Compound & Space group & Case & Method & Remark & Result & measured \\
\hline
Hf1 Mo1 Ta1 W1 & Cmm2 & - & r2SCAN+SOC & - & N(E) within ~0.2 eV of E$_{F}$ 0.947 states/eV per atom; average Fermi velocity 4.290 10⁵ m/s & - \\
In1 S2 Sc1 & P6$_{3}$/mmc & -1.5% biaxial strain in the (0001) plane & PET-OMAD-S (machine-learned potential) & - & lowest zone-centre optic mode frequency (negative when imaginary) 39.20 cm-1 & - \\
Ag2 In1 Sb2 Sn1 & R3m & - & HSE & - & N(E) within ~0.2 eV of E$_{F}$ 0.317 states/eV per atom; Voigt–Reuss–Hill shear modulus 6.13 GPa; E$_{VRH}$ 17.76 GPa; stiffness matrix element C11 74.48 GPa; stiffness matrix element C12 59.72 GPa; stiffness matrix element C13 48.70 GPa & - \\
La6Sb2Bi3As & C2 & - & r2SCAN+SOC & doubtful: it includes the strain energy of another functional's geometry & enthalpy of formation -1.5 eV/atom & - \\
Ca6SeTeS4 & C2 & - & r²SCAN & - & V/N 25 Å^3/atom & - \\
Cu2 La1 Lu1 O2 Se2 & P4mm & -2% biaxial strain in the (100) plane & GGA-PBEsol & - & lowest zone-centre optic mode frequency (negative when imaginary) 58.86 cm-1 & - \\
Al2 As1 Ga2 Sb3 & Cm & - & GGA-PBEsol & without LO-TO splitting & ω$_{max}$(Γ) 330 cm-1 & - \\
Ba1 La1 Ni1 O4 & I4mm & - & GGA-PBEsol & - & stiffness matrix element C33 248.9 GPa; stiffness matrix element C44 57.28 GPa; Poisson's ratio (Hill) 0.309; longitudinal acoustic velocity (polycrystalline average) 5.710 km/s; v$_{t}$ (polycrystal) 2.999 km/s; Debye temperature from elastic wave velocities 420.8 K & Ba1 La1 Ni1 O4 (tetragonal K2NiF4 type, I4/mmm): Debye temperature = 327 K (ceramic, calorimetric, low-temperature specific heat below 16 K) \\
Ga2 In2 S1 Se3 & Pm & -3% biaxial strain in the (001) plane & DFT-LDA & - & strain energy per atom 15.25 meV per atom; average in-plane stress (tensile positive) -3.401 GPa & - \\
Ni1 Rh5 & P4/mmm & -1% uniaxial strain along [001] & AM05 & - & N(E) within ~0.2 eV of E$_{F}$ 1.424 states/eV per atom; strain energy per atom 1.057 meV per atom; tension-positive uniaxial stress -2.667 GPa & - \\
B2 Rh3 Sc1 & P6/mmm & - & SOGGA & - & lowest zone-centre optic mode frequency (negative when imaginary) 17.25 cm-1 & - \\
CdSiPBi & I212121 & - & DFT-LDA & - & V/N 26 Å^3/atom & - \\
L10 AuPd & P4/mmm & - & r2SCAN+rVV10 & - & N(E) within ~0.4 eV of E$_{F}$ 0.767 states/eV per atom & - \\
Ba2 Br2 Hg1 O2 & C2/m & - & HSE & - & computed E$_{g}$ 4.9 eV & - \\
HfTi2N & Cmmm & - & r²SCAN & - & N(E) within ~0.2 eV of E$_{F}$ 0.408 states/eV per atom; average Fermi velocity 3.798 10⁵ m/s; direction-averaged Drude plasma frequency 3.594 eV; direction-averaged resistivity scaling figure of merit (ρ$_{0λ}$) 17.87 10⁻¹⁶ Ω m² & - \\
As1 Ga4 N2 P1 & P-42m & - & r²SCAN & - & V/N 16 Å^3/atom & - \\
Ag2 Ge1 S2 Se1 & Cmc2$_{1}$ & - & HSE & - & enthalpy of formation -0.3 eV/atom & - \\
Cd2 O4 Si1 & P-3m1 & - & GGA-PBEsol & without LO-TO splitting & ω$_{max}$(Γ) 893 cm-1 & - \\
Ga1 Mn1 Rh2 & Fm-3m & +1.5% uniaxial strain along [001], other dimensions held & HSEsol & - & total magnetic moment per atom 1.2 Bohr magnetons per atom & - \\
Rb2I2BrCl & Cm & +1.12% shear strain between [001] and [010] & CHGNet 0.3.0 (machine-learned potential) & doubtful: it relaxed to a cell whose proportions differ from the given one's by over 8% & strain energy per atom 0.147 meV per atom; shear stress 0.098 GPa & - \\
As1 Ca2 Cu2 Sb1 & Imma & - & GGA-PBEsol & - & N(E) within ~0.4 eV of E$_{F}$ 0.150 states/eV per atom; Voigt–Reuss–Hill shear modulus 37.10 GPa; E$_{VRH}$ 92.97 GPa; highest zone-center phonon frequency of the computed cell 228.0 cm-1; energy relative to the composition-weighted average of CaCuAs and CaCuSb in their P4/nmm forms 11.24 meV per atom; Poisson's ratio (Hill) 0.253 & - \\
Bi1 Nb1 O4 & P2/c & on the lattice of InNbO4 & evGW0@r2SCAN & - & computed minimum direct energy gap 3.356 eV & unstrained Bi1 Nb1 O4 (P-1): band gap = 3.36 eV (powder, diffuse reflectance) \\
C2 Hf1 Mo1 W1 & R3m & on the lattice of HfTiWC2 & HSEsol & - & N(E) within ~0.2 eV of E$_{F}$ 0.533 states/eV per atom & - \\
V4B2SnGe & P-6m2 & - & PET-MAD-S 1.6 (machine-learned potential) & - & stiffness matrix element C44 148.3 GPa; Poisson's ratio (Hill) 0.209; longitudinal acoustic velocity (polycrystalline average) 6.636 km/s; v$_{t}$ (polycrystal) 4.023 km/s; Debye temperature from elastic wave velocities 561.9 K & - \\
Ba1 Ca3 Sn8 & R32 & - & HISS & - & N(E) within ~0.4 eV of E$_{F}$ 0.169 states/eV per atom & - \\
Cu4 Li1 Rh1 & F-43m & - & HISS & - & V/N 13 Å^3/atom & - \\
Ca1 N1 Nb1 O2 & P4mm & - & r²SCAN & - & bulk modulus K 103 GPa & - \\
Cu1 F6 Pt1 & R-3 & - & GGA-PBEsol & - & v$_{t}$ (polycrystal) 1.542 km/s; Debye temperature from elastic wave velocities 223.1 K & - \\
Ag1 Au1 Sc1 & I4mm & - & HSE & - & stiffness matrix element C13 74.57 GPa; stiffness matrix element C33 200.8 GPa; stiffness matrix element C44 57.09 GPa; Poisson's ratio (Hill) 0.302 & - \\
half-Heusler TiPtGe & F-43m & - & PBEsol on HSE06 bands + SOC & - & direction-averaged hole drift mobility at room temperature 86.33 cm² V⁻¹ s⁻¹; longitudinal hole mobility μ$_{h}$ (along the stress, T = 300 K) 86.33 cm² V⁻¹ s⁻¹; mean transverse hole mobility μ$_{h}$ (⊥ loading axis, T = 300 K) 86.33 cm² V⁻¹ s⁻¹ & - \\
In2 S2 Se2 Zn1 & P1 & at 4 GPa & GGA-PBEsol & - & V/N 23 Å^3/atom & - \\
Br2 Cs1 Tl1 & R-3m & - & r²SCAN & - & computed minimum direct energy gap 3.808 eV & - \\